Calculated properties

According to PBE, Sr2OTe (R-3m) has a volume of 26.5 Å³ per atom.

At the PBEsol level, SnGeO₂ (R3̄m) shows a theoretical band gap of 0.00 eV.

At the CHGNet 0.3.0 (machine-learned potential) level, Ce2YScO6 (P3m1) (at 8 GPa) shows a volume of 13.2 Å³ per atom.

At the PBE+D3(BJ) level, Mo₂S₃Se (Pmn2₁) shows an energy relative to the Pmm2 order of -0.787 meV/atom.

At the PBE level, a sheet of MoS2 shows a lattice constant a of 3.183 Å, a mean distance to the nearest neighbour of 2.412 Å and a height between the outermost atoms of 3.125 Å.

At the PBE level, wurtzite InAs (P63mc) shows a volume of 29.6 Å³ per atom. In the lab, InAs (F-43m) shows a volume of 27.79 Å³/atom (diffraction).

At the r2SCAN level, SiO2 (P6222) (-1% biaxial strain in the (10-10) plane) shows an electron effective mass of 0.53 electron masses. Experiment gives SiO2 (amorphous) an electron mass of 0.5 m_e (film, tunnelling effective mass, thermally grown thin oxide, Fowler-Nordheim tunnelling).

According to rSCAN, In₃GaAsSb₃ (Amm2) (remark: doubtful: it includes the strain energy of another functional's geometry) has a formation energy of -0.26 eV per atom.